GFN1-xTB (tight binding) run on AlB4N4P (space group R3m), +0.75% biaxial strain in the (0001) plane finished: mean atomic volume = 8 A^3/atom
r2SCAN run on KBiHf2O6 (potassium bismuth hafnium oxide) (space group Amm2), pressurized to 15 GPa finished: mean atomic volume = 13 A^3/atom
PBE run on Ge2Ni3PdSi2 (space group Pm), (001) in-plane biaxial strain of -2% finished: mean atomic volume = 14 A^3/atom
PET-OMat-S (machine-learned potential) run on Cd4HgSe5 (cadmium mercury selenide) (space group R3m) finished: mean atomic volume = 30 A^3/atom
LAK run on HfZrN2 (hafnium zirconium nitride) (space group P4/mmm) finished: mean atomic volume = 12 A^3/atom
PET-OMat-S (machine-learned potential) run on intermetallic PtFe (space group P4/mmm) finished: mean atomic volume = 14 A^3/atom
LDA run on orthorhombic LaO4Ta, (001) in-plane biaxial strain of +1% finished: mean atomic volume = 13 A^3/atom [expt.: unstrained LaO4Ta (Cmc21): volume = 13.63 Å³/atom (diffraction)]
PBEsol run on WGeSi (space group C2/m), -2.4% biaxial strain in the (010) plane finished: mean atomic volume = 14 A^3/atom
PBE run on InAl4N5 (space group R3m) finished: mean atomic volume = 12 A^3/atom
SevenNet-l3i5 (machine-learned potential) run on CoNi4Si10 (space group R-3m) finished: mean atomic volume = 13 A^3/atom
PET-MAD-S 1.6 (machine-learned potential) run on intermetallic NbW3Mo2 (space group Amm2), under uniaxial strain of +0.75% in the [010] direction finished: mean atomic volume = 16 A^3/atom
vdW-DF-C09 run on Ge2N2O (space group Cmc21) finished: mean atomic volume = 14 A^3/atom [expt.: volume = 13.68 Å³/atom (diffraction)]
vdW-DF-C09 run on CsCl-type AgLi finished: mean atomic volume = 15 A^3/atom [expt.: volume = 15.90 Å³/atom (diffraction)]
MACE-MPA-0 (machine-learned potential) run on Fe4Ni (space group Fmmm), -1% biaxial strain in the (001) plane finished: mean atomic volume = 12 A^3/atom
PET-OMat-S (machine-learned potential) run on CrKP2S7 (space group C2) finished: mean atomic volume = 25 A^3/atom [expt.: volume = 23.16 Å³/atom (diffraction)]
LDA run on PdAu4Cu3Sn4 (space group C2/m), -1.2% uniaxial strain along [001] finished: mean atomic volume = 17 A^3/atom